Simulation summary

PBEsol predicts that trigonal ordered In0.5Ga1.5BN3 in P3m1 has an effective mass of electrons of 0.32 m0.
PBE predicts that tetragonal SrPbTi2O6 in I4mm has a ΔEf of -2.74 eV atom⁻¹.
LAK gives Nb6CN2 in P312 a calculated Eg of 0.00 eV.
PBEsol gives tetragonal BaZrO2Se in P4/mmm a lowest zone-centre optic mode frequency (negative when imaginary) of -123.1 1/cm.
LDA predicts that quartz-type boron phosphate in P3121 (remark: without LO-TO splitting) has a highest optical phonon frequency at Γ of 1276 1/cm.
LDA gives hexagonal SnHgS2 in P-6m2 (remark: doubtful: it includes the strain energy of another functional's geometry) a ΔEf of -0.14 eV atom⁻¹.
PBEsol gives β-cobalt (remark: doubtful) a polycrystalline longitudinal sound velocity of 6.623 km s⁻¹, a S-wave velocity of the polycrystalline material of 3.572 km s⁻¹ and a ΘD (elastic) of 544.2 K. Measurements on Co (Fm-3m) find a Debye temperature of 410 K (cubic). Measurements on Co (P63/mmc) find a transverse speed of sound of 3000 m/s, or 3 km/s. Measurements on Co (hcp, P63/mmc) find a longitudinal speed of sound of 5730 m/s, or 5.73 km/s (293 K).
r2SCAN0 predicts that rosiaite-type lead metaantimonate has a calculated direct band gap of 4.677 eV.
LDA gives Li2TaSbO6 in R-3 an effective mass of electrons of 0.64 m0.
B3LYP predicts that beta-HScO2 has a calculated Eg of 6.57 eV.
PET-MAD-S 1.6 (machine-learned potential) gives ZrSiC2 in P3m1 a VRH shear modulus G of 82.29 GPa, a VRH Young's modulus of 211.7 GPa, a stiffness matrix element C11 of 298.1 GPa, a stiffness matrix element C12 of 87.20 GPa, a stiffness matrix element C13 of 89.29 GPa and a stiffness matrix element C33 of 361.2 GPa.
PBEsol predicts that rhombohedral Pt3CuAl4 in R3 has a DOS near EF (about ±0.2 eV) of 0.244 states/eV per atom.
LDA gives hcp ruthenium (remark: doubtful) an average Fermi velocity of 6.758 10⁵ m/s.
MACE-MPA-0 (machine-learned potential) predicts that CdAl2O4 in Pnma has a VRH shear modulus G of 54.05 GPa, a VRH Young's modulus of 145.4 GPa, a Poisson's ratio (Hill) of 0.345, a polycrystalline longitudinal sound velocity of 6.725 km s⁻¹, a S-wave velocity of the polycrystalline material of 3.273 km s⁻¹ and a ΘD (elastic) of 494.8 K.
PBE+D3(BJ) predicts that trigonal VMo2S3Se3 in P3m1 (keeping the NbMo2S3Se3 lattice) has a calculated Eg of 0.00 eV.
RPBE gives an atomically thin sheet of NbWS4 a DOS near EF (about ±0.2 eV) of 0.451 states/eV per atom.
PBE gives cubic ordered Ge0.5Si2.5N4 in F-43m (remark: doubtful: it includes the strain energy of another functional's geometry) a ΔEf of -0.82 eV atom⁻¹.
LDA predicts that zincblende cadmium oxide (-2% (110) biaxial strain) has a cell volume per atom of 15.6 A^3/atom. In experiments on unstrained CdO (Fm-3m), the volume is 12.94 Å³/atom (diffraction).
PBEsol predicts that Fe2Co5Ni in P4/mmm (+2% uniaxial strain along [001]) has a lattice parameter a of 2.429 Å, a c-axis length of 14.42 Å, a volumetric mass density of 9.078 g/cc, an average nearest-neighbour interatomic distance of 2.429 Å, a minimum distance from Ni to its nearest neighbors of 2.429 Å and a maximum distance from Ni to its first-shell neighbors of 2.469 Å.
MACE-MPA-0 (machine-learned potential) gives trigonal Sn2GeTe3 in P-3m1 (-2% (0001) biaxial strain) a cell volume per atom of 30.1 A^3/atom.
PET-OMat-S (machine-learned potential) predicts that tetragonal Ru4Pt2NiAl7 in P4mm has a cell volume per atom of 13.6 A^3/atom.
GFN1-xTB (tight binding) predicts that rhombohedral Co3PtSi4 in R3 has a cell volume per atom of 12.6 A^3/atom.
PBE predicts that pilsenite (Bi4Te3) in R-3m (-3% biaxial strain in the (0001) plane) has a cell volume per atom of 35.2 A^3/atom. When unstrained Bi4Te3 (R-3m) is measured, the volume is 34.22 Å³/atom (diffraction).
r2SCAN predicts that tetragonal ordered Mg0.25Hg0.25Zn0.5Te in P-4m2 (uniaxially strained by -2.25% along [100]) has a cell volume per atom of 31.2 A^3/atom.